Simulation summary

compound  symmetry  case  theory  remark  result  observed
Mg3Zn4O7  R3m  R3m order with 14% unlike pairs  PBE+D3  -  cell volume per atom 12.2 Å3/atom  -
Mn3SeO6  R3  -  PBE  -  net spin moment 0.70 Bohr magnetons per atom  -
WMoO5  C2/m  C2/m order with 71% unlike pairs  PET-OMat-S (machine-learned potential)  -  cell volume per atom 14.2 Å3/atom  -
BaCdSbF  P4/nmm  -  RPBE  -  formation energy from the elements -1.76 eV per atom  -
HfMoCN  Pm  -  PET-OMat-S (machine-learned potential)  -  formation energy from the elements -0.63 eV per atom  -
Nb2MoVO8  Pm  -1% uniaxial strain along [100]  PBEsol  -  DOS near E_F (about ±0.4 eV) 0.523 states/eV per atom; spin polarization near the Fermi level 17.94 %; maximum local spin moment 1.359 Bohr magnetons; energy difference ΔE with respect to the unstrained lattice 0.541 meV per atom; tension-positive uniaxial stress -1.386 GPa  -
Co3SeSn2O  R3m  -  PBEsol  -  formation energy from the elements -0.43 eV per atom  -
CsCu2Br3  Cmcm  -  PBEsol  -  cell volume per atom 29.0 Å3/atom  volume = 29.52 Å³/atom (diffraction)
BiSbS3  -  2D form  WC  -  calculated E_g^dir 1.252 eV  -
BiPd  Pm-3m  -  SCAN  doubtful: it includes the strain energy of another functional's geometry  formation energy from the elements -0.12 eV per atom  -
anatase-type ZrO2  I41/amd  -  PBE  -  cell parameter a 4.032 Å; lattice parameter c 10.77 Å; density 4.674 g/cc; mean nearest-neighbour distance 2.084 Å  ZrO2 (phase not stated): density = 6 g/cm³ (ceramic)
YAl5N6  P-3m1  -  PBE0@PBE  -  calculated band-gap energy 2.11 eV  -